Calculated properties

Ti12Co14Al33 (R-3m, No. 166) by r2SCAN => volume 13.7 Å³ per atom
MoTeO6 (P2_1, No. 4) by r²SCAN+rVV10 => volume 12.2 Å³ per atom
HfSb (P2_13, No. 198) by r2SCAN => volume 22.1 Å³ per atom
nickel digermanide (Pnnm, No. 58) by r2SCAN => volume 15.3 Å³ per atom
sodium indate (R-3m, No. 166) by r2SCAN => volume 12.4 Å³ per atom
ullmannite-type BiIrSe by r2SCAN => volume 21.3 Å³ per atom
Cr2MnC2 (Cmcm, No. 63) by PBEsol => volume 8.5 Å³ per atom
Sc2In2Zr2N3 (P-3m1, No. 164) by r2SCAN => volume 15.5 Å³ per atom
Hf8CuAu3 (P4/mmm) by r2SCAN => volume 19.9 Å³ per atom
Mn3FeCo4Bi2 (I4/mmm, No. 139) by r2SCAN => volume 15.5 Å³ per atom
MgNiPt4Zn4 (P2_1/m, No. 11) by r2SCAN => volume 13.9 Å³ per atom
Fe4AlSi3 (P4/mmm, No. 123) by r2SCAN => volume 10.4 Å³ per atom
Li2YBiTe (R-3m, No. 166) by r²SCAN+D4 => volume 27.5 Å³ per atom
B3AsP2 (Cc, No. 9) by r²SCAN+rVV10 => volume 12.2 Å³ per atom
Pt4CuAl (Cm, No. 8) by r2SCAN => volume 14.4 Å³ per atom
NiBe3 (Immm, No. 71) by r2SCAN => volume 8.3 Å³ per atom
Cs2KCu44Ag6 (P-3m1, No. 164) by r2SCAN => volume 16.8 Å³ per atom
silver metaniobate (R3c, No. 161) by HSE06 => volume 12.3 Å³ per atom; vs experiment: AgNbO3 (Pbcm): volume = 12.15 Å³/atom (292 K, diffraction)
RhSn10Ge4SbO32 (P1, No. 1) by HSE06 => volume 11.2 Å³ per atom
Tl2Ir2O7 (Fd-3m) by r2SCAN => volume 12.1 Å³ per atom
Fe2O3 (Ia-3) by HSE06 => volume 10.3 Å³ per atom; vs experiment: Fe2O3 (R-3c): volume = 10.06 Å³/atom (diffraction)
LiHf3NiPt2AlSn2 (Imm2) by PBEsol => volume 18.0 Å³ per atom
Cu4FeIn3Te8 (P-4, No. 81) by r2SCAN => volume 29.3 Å³ per atom
Ti3C (R-3m, No. 166) by PBEsol => volume 13.9 Å³ per atom